Simulation summary

| Crystal | Symmetry | Case | Theory | Remark | Result | measured |
|---|---|---|---|---|---|---|
| Sb2S2Se | R-3m | - | rev-vdW-DF2 | - | elastic stiffness constant C13 20.89 GPa; elastic stiffness constant C33 39.40 GPa; elastic stiffness constant C44 24.22 GPa; Poisson's ratio νH in the Hill approximation 0.238 | - |
| BaMg2Si2O7 | C2/c | - | PET-MAD-S 1.6 (machine-learned potential) | - | mean atomic volume 13.2 Å³ per atom | volume 13.19 Å³/atom (diffraction) |
| SrTiO3 | P4mm | - | DFT-PBEsol | - | E_f -3.28 eV per atom | SrTiO3 (perovskite, Pm-3m): formation enthalpy -3.44 eV/atom (298 K) |
| Pb5S2SeTe2 | I4mm | - | LAK | doubtful | onset energy of strong light absorption (abs. coeff. 10/μm) 1.612 eV | - |
| ScCoZn | Imma | -1% biaxial strain in the (100) plane | SevenNet-0 (machine-learned potential) | - | mean atomic volume 15.0 Å³ per atom | - |
| LiSr2AgP2 | P-6m2 | - | DFT (r2SCAN) | - | a-axis lattice constant 4.391 Å; lattice parameter c 8.199 Å; density 4.269 g/cm3; avg. NN distance rNN 2.773 Å | - |
| lutetium monotelluride | P-6m2 | - | r2SCAN+D3(BJ)-ATM | - | electronic density of states near the Fermi level (within about 0.2 eV) 0.969 states/eV per atom; average band velocity magnitude at EF 3.870 10⁵ m/s | - |
| Pt5InGe | P4/mmm | - | r2SCAN-L | - | mean atomic volume 16.8 Å³ per atom | - |
| TaNb2SiC4 | P3m1 | P3m1 order with 10% unlike pairs | hybrid DFT (HSE06) | doubtful: it includes the strain energy of another functional's geometry | E_f 0.02 eV per atom | - |
| Ga4BP5 | R3m | P = 3 GPa | DFT (r2SCAN) | - | mean atomic volume 18.0 Å³ per atom | - |
| cesium hexafluorocobaltate(IV) | Fm-3m | - | hybrid DFT (HSE06) | - | largest single-site spin moment (m_max) 0.992 μB | - |
| Zr3N | P6322 | - | DFT (r2SCAN) | - | polycrystalline shear modulus in the Voigt-Reuss-Hill approximation 66.04 GPa; Hill Young's modulus EH 171.5 GPa; elastic stiffness constant C11 227.7 GPa; elastic stiffness constant C12 110.6 GPa; elastic stiffness constant C13 85.35 GPa; elastic stiffness constant C33 256.8 GPa | - |
| In3Se2S | P3m1 | - | rev-vdW-DF2 | - | K0 27 GPa | - |
| PbSnGePAs | P1 | constrained to the CdSnGePAs lattice | hybrid DFT (HSE06) | - | calculated energy gap 0.00 eV | - |
| YCuSi | P4/nmm | P = 6 GPa | DFT (r2SCAN) | - | electronic density of states near the Fermi level (within about 0.2 eV) 0.332 states/eV per atom | - |
| SrPb2Sb2 | R-3m | - | rev-vdW-DF2 | - | mean atomic volume 34.8 Å³ per atom | - |
| ZnCoS2 | P-4m2 | - | r2SCAN+rVV10 | - | orientationally averaged effective hole mass (harmonic average) 2.100 mₑ; polycrystalline shear modulus in the Voigt-Reuss-Hill approximation 19.99 GPa; Hill Young's modulus EH 49.58 GPa; max. Γ phonon freq. (computed cell) 316.9 cm-1; largest single-site spin moment (m_max) 2.269 μB; Poisson's ratio νH in the Hill approximation 0.240 | - |
| BiSbSe3 | Cm | - | DFT-PBEsol | - | E_f -0.28 eV per atom | - |
| Sc4Co2NiZn | R-3m | - | DFT-PBEsol | - | mean atomic volume 15.5 Å³ per atom | - |
| In4Ga3AlP8 | P-4m2 | - | DFT (r2SCAN) | - | onset energy of strong light absorption (abs. coeff. 10/μm) 2.632 eV; 589 nm reflectivity 32.20 %; refractive index n (λ = 589 nm) 3.614; optical extinction coefficient at a wavelength of 193 nm 2.625 | - |
| Y2BiO2 | I4/mmm | - | vdW-DF3-opt1 | - | mean atomic volume 19.7 Å³ per atom | - |
| SrMgIn2Ga2 | P-3m1 | - | PET-OMat-S (machine-learned potential) | without LO-TO splitting | highest phonon wavenumber at q = 0 (without LO–TO splitting) 176 cm-1 | - |
| MoPt4 | I4/m | +2.4% biaxial strain in the (001) plane | PBEsol+DMFT | - | max. long-lived d moment (PM state) 0.143 μB; instantaneous d-shell moment (maximum over sites) 1.807 μB; quasiparticle mass enhancement 1.044 | - |
| AgPbOBr | P4/nmm | - | HISS | - | calculated energy gap 1.63 eV | - |